At the PBEsol level, an In atom occupying a Ga lattice site (next to 4 As) in Ga₅PAs₄ (I4̄, No. 82) (1 out of 15) shows a theoretical widest gap in the density of states around EF of 0.864 eV and a theoretical E_gap (HOMO-LUMO) of 0.864 eV. In the lab, undoped Ga5PAs4 (alloy, F-43m) shows a band gap of 1.62 eV (300 K). According to PBE0, Ta substituting for Hf (site 1 of 2) in Hf2GeSiO8 (I-4) (1 in 4) has a theoretical widest gap in the density of states around EF of 3.648 eV, a theoretical E_gap (HOMO-LUMO) of 2.882 eV, a total magnetic moment per cell of 1 Bohr magnetons and a largest atomic spin magnetic moment of 0.770 Bohr magnetons. According to PBEsol, Si substituting for P in TlPbPS4 (Pnma) (1 in 4) (remark: doubtful) has a theoretical widest gap in the density of states around EF of 1.516 eV. At the r2SCAN+rVV10 level, a neutral Hg-on-Cd antisite in cadmium mercury iodide (CdHgI₄) (P4̄m2, No. 115) (calculated in a cell of 24 atoms) shows a theoretical widest gap in the density of states around EF of 1.665 eV and a theoretical E_gap (HOMO-LUMO) of 1.665 eV. At the PBE+D3(BJ) level, P substituting for S (next to 3 Hf) in HfZrS4 (P-3m1) (under +1.5% of biaxial strain in the (0001) plane, 1 in 16) shows a theoretical widest gap in the density of states around EF of 0.313 eV and a theoretical E_gap (HOMO-LUMO) of 0.000 eV. At the HSE06@PBE level, SbSI (Pnma) shows a theoretical widest gap in the density of states around EF of 2.275 eV and a theoretical E_gap (HOMO-LUMO) of 2.275 eV. Experimentally, it has a band gap of 1.89 eV (paraelectric orthorhombic Pnma, single crystal, 300 K, optical absorption spectroscopy). At the HSE06@PBE level, an Ag atom occupying a Si lattice site (6-fold site) in SnSi₃O₈ (Immm, No. 71) (1 out of 12) shows a theoretical widest gap in the density of states around EF of 2.949 eV, a theoretical E_gap (HOMO-LUMO) of 1.359 eV, a total magnetic moment per cell of 1 Bohr magnetons and a largest atomic spin magnetic moment of 0.399 Bohr magnetons. At the HSE06@PBE level, a neutral vacant Cl site (site 2 of 2) in CsRbO₆Cl₂ (R3m, No. 160) (calculated in a cell of 30 atoms) (remark: doubtful) shows a theoretical widest gap in the density of states around EF of 3.256 eV. According to revTPSS, beta-NbNO has a theoretical widest gap in the density of states around EF of 1.561 eV and a theoretical E_gap (HOMO-LUMO) of 1.561 eV. When NbNO (P21/c) is measured, the band gap is 2.1 eV (film). At the HSE06@PBE level, cesium gold sulfide (Cs₄Au₆S₅) (P31m, No. 157) shows a theoretical widest gap in the density of states around EF of 3.119 eV and a theoretical E_gap (HOMO-LUMO) of 3.119 eV. At the HSE06 level, zinc-blende GaP (F-43m) shows a theoretical widest gap in the density of states around EF of 2.380 eV and a theoretical E_gap (HOMO-LUMO) of 2.380 eV. As measured, it has a band gap of 2.26 eV (300 K). At the r2SCAN level, a neutral vacant Sc site (site 1 of 4) in scandium aluminum nitride (Sc₇AlN₈) (C2/m, No. 12) (calculated in a cell of 32 atoms) (remark: doubtful: the moment doesn't fit the electron count, so bands are partly filled on this k-mesh) shows a theoretical widest gap in the density of states around EF of 0.868 eV and a theoretical E_gap (HOMO-LUMO) of 0.000 eV. At the B3LYP+D4 level, RbCOF₃ (P2₁/c, No. 14) shows a theoretical widest gap in the density of states around EF of 8.501 eV and a theoretical E_gap (HOMO-LUMO) of 8.501 eV. At the PBE level, neutral Cu at an interstitial site in cadmium zinc oxide (CdZnO₂) (P4̄m2, No. 115) (calculated in a cell of 32 atoms) shows a theoretical widest gap in the density of states around EF of 0.286 eV and a theoretical E_gap (HOMO-LUMO) of 0.000 eV. At the HSE06 level, a neutral vacant C site (site 3 of 5) in SnSi₄C₅ (Cm, No. 8) (calculated in a cell of 30 atoms) (remark: doubtful: the moment doesn't fit the electron count, so bands are partly filled on this k-mesh) shows a theoretical widest gap in the density of states around EF of 1.229 eV, a theoretical E_gap (HOMO-LUMO) of 0.000 eV, a total magnetic moment per cell of 1.5 Bohr magnetons and a largest atomic spin magnetic moment of 0.179 Bohr magnetons. At the B3LYP level, a Pb atom occupying an In lattice site in indium aluminum nitride (InAlN₂) (I4̄2d, No. 122) (1 out of 8) (remark: doubtful) shows a theoretical widest gap in the density of states around EF of 1.461 eV, a total magnetic moment per cell of 0.500 Bohr magnetons and a largest atomic spin magnetic moment of 0.084 Bohr magnetons. Experimentally, Al0.5In0.5N (alloy, wurtzite, P63mc) has an optical gap of 2.56 eV (film, sputtered on sapphire, degenerate n-type 10^20-10^21 cm-3, Burstein-Moss shifted).